VMo2Mn [F-43m] by r²SCAN (remark: without LO-TO splitting) → highest zone-center phonon frequency 262 cm-1
ordered Ga0.5Al0.5As0.75Sb0.25 [Cmm2] by r²SCAN (remark: without LO-TO splitting) → highest zone-center phonon frequency 366 cm-1
RbScSe2 (rubidium scandium selenide) [R-3m] by GGA-PBEsol (remark: without LO-TO splitting) → highest zone-center phonon frequency 270 cm-1
ZrTa [P4/nmm] by HSE03 (remark: without LO-TO splitting) → highest zone-center phonon frequency 179 cm-1
RbNaMgCl4 (rubidium sodium magnesium chloride) [I4mm] by PET-OMat-S (machine-learned potential) (remark: without LO-TO splitting) → highest zone-center phonon frequency 272 cm-1
stannite Cu2CdSnS4 [I-42m], +3.6% uniaxial deformation along [100], cell otherwise fixed by r²SCAN (remark: without LO-TO splitting) → highest zone-center phonon frequency 329 cm-1
ilmenite-type ZnGeO3 [R-3] by GGA-PBEsol (remark: without LO-TO splitting) → highest zone-center phonon frequency 679 cm-1
alpha-CdP2, (001)-plane biaxial strain: -1.2% by HSE (remark: without LO-TO splitting) → highest zone-center phonon frequency 481 cm-1; vs measured: unstrained CdP2 (P43212): highest zone-centre phonon 465.7 cm⁻¹ (single crystal, infrared reflectance)
ordered Mg0.5Hg0.5S [P3m1], +2.25% uniaxial deformation along [1-100], cell otherwise fixed by PET-OMAD-S (machine-learned potential) (remark: without LO-TO splitting) → highest zone-center phonon frequency 337 cm-1
Co2NiSi3 (cobalt nickel silicide) [C2/m] by GGA-PBEsol (remark: without LO-TO splitting) → highest zone-center phonon frequency 423 cm-1
CdSnS3 (cadmium tin sulfide) [R-3] by MACE-MPA-0+D3(BJ) (machine-learned potential) (remark: without LO-TO splitting) → highest zone-center phonon frequency 335 cm-1
W-Pd-Ag compound WPd2Ag [P4/mmm] by r²SCAN (remark: without LO-TO splitting) → highest zone-center phonon frequency 209 cm-1
TeAsBr [P3m1] by r2SCAN+D3(BJ) (remark: without LO-TO splitting) → highest zone-center phonon frequency 237 cm-1
NaAlTe2 (sodium aluminum telluride) [P-4m2] by GGA-PBEsol (remark: without LO-TO splitting) → highest zone-center phonon frequency 357 cm-1
Ni-Sn compound NiSn4 [I4/mmm], (001)-plane biaxial strain: +2.4% by GGA-PBEsol (remark: without LO-TO splitting) → highest zone-center phonon frequency 165 cm-1
ordered YSc0.5In0.5N2 [Cmmm], -1% [010] uniaxial strain by GGA-PBEsol (remark: without LO-TO splitting) → highest zone-center phonon frequency 623 cm-1
spinel MgSc2Se4 [Fd-3m] by MACE-MPA-0 (machine-learned potential) (remark: without LO-TO splitting) → highest zone-center phonon frequency 273 cm-1
PtTe (platinum telluride) [R-3m] by HSE06+D3(BJ) (remark: without LO-TO splitting) → highest zone-center phonon frequency 198 cm-1; vs measured: PtTe (R-3m): highest zone-centre phonon 185.1 cm⁻¹ (film, Raman)
Ti-W-Ni-Al compound TiWNiAl [F-43m] by PET-OMat-S (machine-learned potential) (remark: without LO-TO splitting) → highest zone-center phonon frequency 299 cm-1
ZnHg2S3 [Cc] by r²SCAN (remark: without LO-TO splitting) → highest zone-center phonon frequency 308 cm-1
Sb4S5 [P2_1] by r2SCAN+D3(BJ) (remark: without LO-TO splitting) → highest zone-center phonon frequency 354 cm-1
RbTaSI4 [C2] by r2SCAN+D3(BJ) (remark: without LO-TO splitting) → highest zone-center phonon frequency 451 cm-1
MgNi2Al [P4/mmm], +0.75% uniaxial strain along [110] by r²SCAN (remark: without LO-TO splitting) → highest zone-center phonon frequency 333 cm-1
CoAlGe [P4/nmm], +1% biaxial strain in the (110) plane by HSE (remark: without LO-TO splitting) → highest zone-center phonon frequency 357 cm-1